compound; space group; case; experiment; theory; remark; result
hexagonal ordered W0.5Mo0.5Te2; P-6m2; -; -; DFT-r2SCAN; -; electron effective mass m* 0.47 m_0
orthorhombic RuSrO3; Imma; under biaxial strain of -1.5% in the (001) plane; unstrained RuSrO3 (perovskite, Pnma): ordered moment 1.4 μB (for Ru, neutron diffraction); DFT-PBEsol; -; "electronic DOS in a window of about ±0.2 eV centered on the Fermi energy 0.496 states/eV per atom; spin polarization near the Fermi level -18.72 %; largest on-site spin moment 0.931 μB; total energy per atom referenced to zero strain 5.192 meV atom⁻¹; average in-plane stress (tensile positive) -4.427 GPa"
zinc-blende ZnS; F-43m; -1% uniaxial strain along [110]; unstrained ZnS (F-43m): volume 19.09 Å³/atom (diffraction); Stillinger-Weber (force field); -; V/N 19.7 Å^3/atom
monoclinic Rb2TeO3; C2/m; under biaxial strain of +2% in the (010) plane; -; DFT-PBEsol; -; "lattice parameter a 11.86 Å; lattice constant b 6.361 Å; lattice parameter c 7.603 Å; density 4.037 g/cc; mean distance to the closest neighbouring atom 2.210 Å; smallest first-neighbour distance of oxygen 1.873 Å"
CdHgZn2S4; P3m1; -2% biaxial strain in the (0001) plane; -; MACE-MPA-0 (machine-learned potential); -; V/N 22.7 Å^3/atom
orthorhombic Al4NiRh2Mn; Cmmm; -; -; PW91; doubtful: it includes the strain energy of another functional's geometry; formation energy from the elements -0.75 eV/atom
rock-salt TiN; Fm-3m; +2% biaxial strain in the (110) plane; -; DFT-PBEsol; without LO-TO splitting; highest-frequency Γ mode without LO–TO splitting 522 1/cm
Pd3Ni3GeSi2; Pm; -; -; WC; doubtful: it includes the strain energy of another functional's geometry; formation energy from the elements -0.57 eV/atom
O3-CoNaO2; R-3m; under uniaxial strain of +3% in the [1-100] direction; -; WC; -; "total energy per atom referenced to zero strain 6.967 meV atom⁻¹; σ (uniaxial, tension positive) 8.006 GPa"
trigonal GaCu2ScO4; P-3m1; -; -; DFT-r2SCAN; doubtful; directionally averaged hole effective mass (harmonic mean) 1.289 m_0
PtCu; Pm-3m; -; -; MS2; -; "electronic DOS in a window of about ±0.2 eV centered on the Fermi energy 1.067 states/eV per atom; ⟨vF⟩ 3.097 10⁵ m/s; energy difference ΔE with respect to the P3m1 phase 13.31 meV atom⁻¹"
Cs2TiWCl6; P-3m1; -; -; DFT-r2SCAN; -; electronic DOS in a window of about ±0.2 eV centered on the Fermi energy 0.253 states/eV per atom
tetragonal TiLaKO4; P4/nmm; pressure: 7.5 GPa; TiLaKO4 (P4/nmm) at ambient pressure: band gap 4.09 eV (powder); B3LYP; -; calculated minimum vertical band gap 4.628 eV
monoclinic Zr2SiN4; Cc; -; -; DFT-PBE; -; directionally averaged hole effective mass (harmonic mean) 2.829 m_0
monoclinic NbTiVO6; Cm; under biaxial strain of -1.5% in the (001) plane; -; DFT-PBE; -; net magnetic moment μ 0.22 Bohr magnetons per atom
InSbSeTe2; -; ultrathin sheet; -; DFT-PBEsol; -; "mean distance to the closest neighbouring atom 2.882 Å; thickness d from the bottommost to the topmost atom 6.887 Å; lattice parameter a 4.179 Å; avg. NN distance at the In site (6 neighbors) 2.977 Å"